First-principles data

GGA-PBEsol predicts that Ca2GeLi [F-43m] has an average DOS within approximately ±0.2 eV of the Fermi level of 0.633 states/eV per atom.
PBE+U gives PbFePO5 [C2/m] a mean atomic volume of 13.1 Å3/atom.
r²SCAN+rVV10 predicts that Lu4ScGaAl2O12 [R3] has a calculated energy band gap of 4.31 eV.
GGA-PBE gives Cd5MgS3Te3 [Pm] (+1.2% biaxial strain parallel to (001)) a length of lattice vector a of 7.695 Å, a length of lattice vector b of 4.459 Å, a cell parameter along the c axis of 10.64 Å, a density of 4.848 g cm⁻³, an average distance from each atom to its closest neighbor of 2.630 Å and a distance from magnesium to the closest atom in its first coordination shell of 2.487 Å.
GGA-PBE predicts that MgTe [F-43m] (at 3 GPa) has a mean atomic volume of 32.0 Å3/atom. As measured, MgTe (P63mc) at ambient pressure has a volume of 33.00 Å³/atom (diffraction).
r2SCAN meta-GGA predicts that HfN3Nb2 [P2/m] (under 5 GPa pressure) has an average DOS within approximately ±0.4 eV of the Fermi level of 0.384 states/eV per atom.
r²SCAN+rVV10 gives Mg3Na2Te4 [P-43m] a formation energy of -0.98 eV/atom.
PBE0 gives HfZrO4 [P-4m2] (-0.5% biaxial strain in the (110) plane) a calculated direct gap Eg,dir of 6.728 eV.
rVV10 gives GeO4Sn3 [P4mm] (remark: doubtful) a direction-averaged hole mass mh (harmonic mean) of 2.219 mₑ.
GGA-PBEsol predicts that Mg4Ta2Se9 [P-3c1] has a mean atomic volume of 22.8 Å3/atom.
PBE+U gives MgPdMnO4 [Imma] a length of lattice vector a of 6.065 Å, a length of lattice vector b of 6.190 Å and a cell parameter along the c axis of 8.675 Å.
SevenNet-0 (machine-learned potential) predicts that BiO6Pb2Y [P4/mmm] has a lowest optical-branch frequency at the BZ center (negative for an imaginary mode) of -158.7 cm-1.
GGA-PBE predicts that CdHgSe2 [R3m] (remark: doubtful: it includes the strain energy of another functional's geometry) has an energy per atom referenced to the Pmn21 structure of -1.04 meV/atom.
GGA-PBE gives Ca2Ge2MgPb [P-4m2] (-1.2% biaxial strain parallel to (110)) a strain-induced change in total energy of 2.137 meV/atom and an average in-plane stress (σxx + σyy)/2 (tensile > 0) of -0.996 GPa.
SevenNet-0 (machine-learned potential) predicts that Ni3Pd [Fm-3m] (under 5 GPa pressure) has a mean atomic volume of 11.7 Å3/atom.
GGA-PBEsol predicts that AlGaSb2 [R3m] has a mean atomic volume of 28.9 Å3/atom.
Stillinger-Weber (force field) predicts that CdHgS2 [F-43m] has a mean atomic volume of 25.0 Å3/atom.
r2SCAN meta-GGA predicts that wurtzite gallium mononitride has a calculated energy band gap of 2.31 eV. Experiment gives it a band gap of 3.4 eV (wurtzite, optical).
mBJ predicts that MgO3Zn2 [P3m1] has a calculated energy band gap of 2.92 eV. In experiments on MgO3Zn2 (alloy, P63mc), the band gap is 3.99 eV (film, optical transmission).
GGA-PBE predicts that Mo3S6Se2Ta [P3m1] (-4.5% biaxial strain parallel to (0001)) has a calculated energy band gap of 0.00 eV.
r2SCAN meta-GGA predicts that N2VW [Pmm2] (under 10 GPa pressure) has a mean atomic volume of 9.2 Å3/atom.
PBE+U predicts that CoCsF6Zn [Imma] has a formation energy of -2.60 eV/atom.
r2SCAN meta-GGA gives Co3Pt2W5 [P4/mmm] an average DOS within approximately ±0.2 eV of the Fermi level of 0.597 states/eV per atom.
GGA-PBE predicts that a sheet of MnBiGaTe4 has a calculated energy band gap of 0.00 eV.